Computed values

We ran PBEsol on CsIn2 (#74) and found that its mean atomic volume is 34.6 Å³/atom.

When GaNbO4 (#216) is calculated with WC, the mean atomic volume is 25.4 Å³/atom. Experiment gives GaNbO4 (C2) a volume of 12.59 Å³/atom (diffraction).